| compound | space group | system | method | remark | ionization potential [eV] | experiment |
|---|---|---|---|---|---|---|
| Lu2MgTe4 | P2/m | (001) surface | r2SCAN+rVV10 | - | 4.43 | - |
| ZnWO4 | P2/c | (010) surface | r2SCAN+U+rVV10 | - | 7.43 | - |
| LuGa(BO3)2 | R-3 | (10-14) face | r2SCAN | - | 7.04 | - |
| LiHoS2 | R-3m | (0001) face | r2SCAN+rVV10 | 4f levels left out | 4.88 | - |
| LiNbO3-type PbZnO3 | R3c | (11-20) surface | r2SCAN+rVV10 | - | 6.90 | - |
| Sr3Al2O6 | I4/mmm | (0 0 1) face | r2SCAN+rVV10 | - | 3.70 | - |
| M'-YTaO4 | - | (0 1 0) face | r2SCAN | - | 7.87 | - |
| AgZn2AlO4 | Pmn21 | (0 1 0) face | r2SCAN+rVV10 | - | 5.59 | - |
| MgAl2Se4 | R-3m | (0001) surface | r2SCAN+rVV10 | - | 5.19 | - |
| K3BN2 | P21/c | (110) surface | r2SCAN | - | 1.35 | - |
| LiNbO3-type ZnSnO3 | R3c | (11-20) surface | r2SCAN+rVV10 | - | 7.22 | - |
| CsK3Li12Si4O16 | I4/m | (0 0 1) face | r2SCAN | - | 4.63 | - |
| Ca2ScTaO6 | P21/c | (1 0 -1) face | PBEsol | - | 5.97 | - |
| SrLa2Ta2N6 | I4/mmm | (001) surface | r2SCAN | - | 3.11 | - |
| Bi2Pt2O7 | Fd-3m | (1 1 0) face | r2SCAN | - | 5.04 | - |
| akimotoite (MgSiO3) | - | (0001) face | r2SCAN | - | 5.22 | - |
| CaSiF6 | R-3 | (01-12) face | r2SCAN | - | 9.49 | - |
| orthorhombic GeS | Pnma | (1 0 0) face | r2SCAN+D4 | - | 5.05 | GeS (orthorhombic (GeS-type, Pnma)): ionisation energy = 5.7 eV (photoemission) |
| RuSeS | P213 | (1 0 0) face | r2SCAN | - | 5.17 | - |
| AgHgBr3 | Cmc21 | (0 1 0) face | r2SCAN+D4 | - | 6.57 | - |
| zinc-blende BN | - | (1 1 0) face | r2SCAN | - | 6.08 | - |
| pectolite (NaCa2Si3O8(OH)) | - | (1 0 0) face | r2SCAN | - | 7.46 | - |
| K2SnTe3 | P-1 | (110) surface | r2SCAN | - | 4.90 | - |
| CsHgSbSe3 | Cmc21 | (1 3 0) face | r2SCAN | - | 4.50 | - |